Formula & Symmetry & Case & experiment & Method & Calculated smallest valence-to-conduction band gap at the same k-point [eV] \\
\hline
beta-GaS & P6$_{3}$/mmc, hexagonal & at the lattice parameters of GaSe & unstrained GaS (P63/mmc): smallest direct gap = 3.05 eV & PBE0@PBE & 2.308 \\
ZrSe2 & P42/nmc & - & ZrSe2 (P-3m1): smallest direct gap = 1.61 eV & HSE & 1.253 \\
ZrMo$_{2}$O$_{8}$ & C2/c, monoclinic & +1.5% (010) biaxial strain & - & HSE06@PBE & 4.665 \\
In2GaAlN4 & P3m1 & - & - & GLLB-SC & 1.237 \\